First-principles data

Crystal; Symmetry; Method; Volume [Å³ per atom]; measured
rutile tantalum dioxide; P4_2/mnm, tetragonal; optB86b-vdW; 12; TaO2 (I41/a): volume 11.31 Å³/atom (diffraction)